Computed values

Cu2 Ge1 Se3 Te1 Zn1 in No. 8 | r2SCAN | cell length a: 8.088 Å | lattice constant b: 8.023 Å | unit-cell parameter c: 6.959 Å | ρ_calc: 5.662 g/cm3 | average distance from each atom to its closest neighbor: 2.430 Å | mean bond length at the Ge site for 4-fold coordination: 2.472 Å
Mn1 Sn2 Te4 in No. 12 | PBEsol | cell length a: 15.05 Å | lattice constant b: 4.067 Å | unit-cell parameter c: 7.347 Å | ρ_calc: 6.591 g/cm3 | average distance from each atom to its closest neighbor: 2.811 Å | ∠(a, c) of the conventional cell: 115.9 degrees
Cd2 O4 Sn1 in No. 55, Y replacing Cd, sublattice concentration 1/8 | r2SCAN | cell length a: 5.618 Å | lattice constant b: 9.982 Å | unit-cell parameter c: 3.226 Å | avg. dopant–NN distance (6 neighbors): 2.310 Å | ΔV/V (per-atom volumes): 1.894 %
CdZn3S3Se in P3m1 | r2SCAN | cell length a: 3.933 Å | unit-cell parameter c: 12.98 Å
Pd2Au2Bi in P4/mbm, Ni substituting for Au, 1 in 12 | PBEsol | cell length a: 7.264 Å | unit-cell parameter c: 3.427 Å | avg. dopant–NN distance (6 neighbors): 2.622 Å | ΔV/V (per-atom volumes): -1.254 %
FeCo2AlC in P2/m | r2SCAN | cell length a: 3.728 Å | lattice constant b: 3.759 Å | unit-cell parameter c: 3.758 Å
Co1 Fe1 Ni2 in No. 164 | r2SCAN | cell length a: 2.488 Å | unit-cell parameter c: 8.127 Å
Mg2 Pb2 S5 Sn1 in No. 12, Ag replacing Mg, sublattice concentration 1/6 | r2SCAN | cell length a: 6.829 Å | lattice constant b: 3.943 Å | unit-cell parameter c: 16.86 Å | avg. dopant–NN distance (6 neighbors): 2.814 Å | ΔV/V (per-atom volumes): -0.307 %
Na2 Sn1 Te4 Zn1 in No. 82 | r2SCAN | cell length a: 7.221 Å | unit-cell parameter c: 11.02 Å
chalcopyrite AgAlS2 in I-42d, Ru substituting for Al, 1 in 10 | HSE06 | cell length a: 5.697 Å | unit-cell parameter c: 10.55 Å | avg. dopant–NN distance (4 neighbors): 2.285 Å | ΔV/V (per-atom volumes): 0.046 %
Pd1 Pt5 Se12 in No. 12, As replacing Se (site 4 of 4), sublattice concentration 1/24 | r2SCAN+D3(BJ) | cell length a: 6.435 Å | lattice constant b: 11.15 Å | unit-cell parameter c: 10.93 Å | avg. dopant–NN distance (3 neighbors): 2.473 Å | ΔV/V (per-atom volumes): -1.579 %
Mg1 O3 V1 in No. 63, Ga replacing vanadium, sublattice concentration 1/6 | r2SCAN | cell length a: 5.245 Å | lattice constant b: 10.14 Å | unit-cell parameter c: 5.203 Å | average distance from the impurity site to its closest neighbour: 1.724 Å | ΔV/V (per-atom volumes): -0.245 %
Ba3 Nb2 O9 Sr1 in No. 164, Y replacing Ba (12-fold site), sublattice concentration 1/9 | r2SCAN | cell length a: 5.952 Å | unit-cell parameter c: 7.459 Å | avg. dopant–NN distance (12 neighbors): 2.793 Å | ΔV/V (per-atom volumes): -2.651 %
As5 In6 Sb1 in No. 5, Hg replacing In (next to 4 As), sublattice concentration 1/24 | PBEsol | cell length a: 6.171 Å | lattice constant b: 18.43 Å | unit-cell parameter c: 6.158 Å | avg. dopant–NN distance (4 neighbors): 2.630 Å | ΔV/V (per-atom volumes): -0.158 %
Ba2HoNbO6 in Fm-3m | PBEsol | cell length a: 8.396 Å | ρ_calc: 7.054 g/cm3 | average distance from each atom to its closest neighbor: 2.207 Å | separation of the closest pair of atoms: 1.988 Å; vs measured: a = 8.439 Å (polycrystal, powder X-ray diffraction)
Al1 Be4 Co1 in No. 216 | r2SCAN | cell length a: 5.936 Å
O1 Pb2 Ti6 in No. 164 | r2SCAN | cell length a: 5.982 Å | unit-cell parameter c: 4.818 Å | ρ_calc: 7.981 g/cm3 | average distance from each atom to its closest neighbor: 2.301 Å | average distance between each Ti atom and its closest neighbour: 2.107 Å
ordered Sn0.1Ge0.2Si0.7 in No. 44, Ga replacing Si (site 4 of 7), sublattice concentration 1/35 | r2SCAN | cell length a: 3.939 Å | lattice constant b: 3.959 Å | unit-cell parameter c: 28.16 Å | avg. dopant–NN distance (4 neighbors): 2.410 Å | ΔV/V (per-atom volumes): 0.282 %
Al3 Zr2 in No. 43, Ni replacing Al (10-fold site), sublattice concentration 1/18 | r2SCAN | cell length a: 9.566 Å | lattice constant b: 13.91 Å | unit-cell parameter c: 5.546 Å | avg. dopant–NN distance (10 neighbors): 2.803 Å | ΔV/V (per-atom volumes): -0.902 %
Ta4AlC3 MAX phase, La replacing Ta (6-fold site), doped with 12.5% lanthanum | r2SCAN | cell length a: 3.157 Å | unit-cell parameter c: 25.12 Å | avg. dopant–NN distance (6 neighbors): 2.661 Å | ΔV/V (per-atom volumes): 6.181 %
ilmenite-type ZnTiO3 in No. 148, Ru replacing Zn, sublattice concentration 1/8 | HSE06 | cell length a: 5.077 Å | unit-cell parameter c: 13.85 Å | avg. dopant–NN distance (6 neighbors): 2.104 Å | ΔV/V (per-atom volumes): -0.058 %
Te1 Zn1 in No. 181 | HSE06 | cell length a: 4.313 Å | unit-cell parameter c: 9.730 Å
SrMoN3 in P1 | r2SCAN | cell length a: 3.665 Å | lattice constant b: 6.319 Å | unit-cell parameter c: 6.617 Å
hexagonal Co3N, Mn replacing Co, sublattice concentration 1/18 | PBEsol | cell length a: 4.469 Å | unit-cell parameter c: 4.282 Å | avg. dopant–NN distance (2 neighbors): 1.871 Å | ΔV/V (per-atom volumes): 0.481 %
K3 O9 Sc1 Ta2 in No. 164 | r2SCAN | cell length a: 5.732 Å | unit-cell parameter c: 7.034 Å
Lu1 S3 Y1 in No. 63 | r2SCAN | cell length a: 3.771 Å | lattice constant b: 12.40 Å | unit-cell parameter c: 9.406 Å
Ni1 Ru1 Si2 Sr2 in No. 115 | r2SCAN | cell length a: 3.991 Å | unit-cell parameter c: 9.058 Å | ρ_calc: 4.501 g/cm3 | average distance from each atom to its closest neighbor: 2.625 Å | mean bond length at the Ni site for 4-fold coordination: 2.331 Å
Nb2Mn3Ge in P63/mmc, Bi substituting for Ge, 16.7% Bi | PBEsol | cell length a: 4.864 Å | unit-cell parameter c: 7.970 Å | avg. dopant–NN distance (6 neighbors): 2.592 Å | ΔV/V (per-atom volumes): 2.199 %
Mg13Ag2 in P-1 | r2SCAN | cell length a: 5.871 Å | lattice constant b: 7.532 Å | unit-cell parameter c: 8.030 Å
Ca1 O3 Ti1 in No. 148 | HSE06 | cell length a: 5.268 Å | unit-cell parameter c: 15.05 Å
In3 Pd13 in No. 38, Cd replacing In (next to 1 In and 11 Pd), sublattice concentration 1/6 | r2SCAN | cell length a: 8.122 Å | lattice constant b: 7.644 Å | unit-cell parameter c: 8.106 Å | avg. dopant–NN distance (12 neighbors): 2.832 Å | ΔV/V (per-atom volumes): -0.130 %
C1 N3 Nb3 W1 in No. 156 | r2SCAN | cell length a: 2.943 Å | unit-cell parameter c: 11.49 Å